formula, symmetry, case, method, remark, calculated band gap [eV], expt.
PdAuRe2N4, Pmma, -, r²SCAN, -, 0.00, -
ZnBeS2, I-42d, start: r²SCAN, GW (G0W0@r2SCAN), -, 4.72, -
Gd3AlS6, Cmc21, -, HSE, -, 3.13, -
Ba4Sb2O, Pcca, -, DD-r2SCANH with spin-orbit coupling, -, 1.12, -
CdMo4S8, P63/mmc, -, HSE, -, 0.74, -
FePt8, I4/mmm, -, r²SCAN, -, 0.00, -
Li11CuZr4Nb4Te8O48, P1, -, r2SCANh, -, 1.70, -
RbCu2TaSe4, I-4m2, -, HSE, -, 2.73, -
sulvanite-type copper tantalum sulfide, -, -, r²SCAN, -, 2.09, "optical gap = 2.7 eV (at an unstated temperature, by optical absorption)"
Sc3InO6, R3, -, HSE, -, 5.66, -
TaMo2N4, P63/mmc, -, r²SCAN, -, 0.00, -
Cs17Pr18AuS36, P3m1, -, HSEsol, 4f levels left out, 2.83, -
Zn3Al6SiP4Se8, P2, -, DD-r2SCANH with spin-orbit coupling, -, 3.08, -
BaFeO2, P42/mmc, -, r2SCAN+U, -, 1.65, -
Ag2O3, Fdd2, -, HSE, -, 1.75, -
trirutile-type magnesium bismuthate, -, -, HSE, -, 1.09, optical gap = 1.61 eV (diffuse reflectance)
Al3SbTe3, Pna21, -, HSE, -, 2.01, -
Ca2Ge, Pnma, -, HSE, -, 0.74, -
Ta2O5 (tantalum pentoxide), Fm-3m, -, HSEsol, -, 4.76, Ta2O5 (phase not stated): band gap = 4.0 eV
Al3AsS3, P3m1, -, HSE, -, 1.85, -
LaAg3O6, P21/m, -, HSE, -, 2.42, -
Li2CaMgAl2N4, Pc, -, DD-r2SCANH, -, 5.29, -
HfMn, Pm-3m, -, r²SCAN, -, 0.00, -
MgAl2GeAs4, I-42m, -, DD-r2SCANH with spin-orbit coupling, -, 1.87, -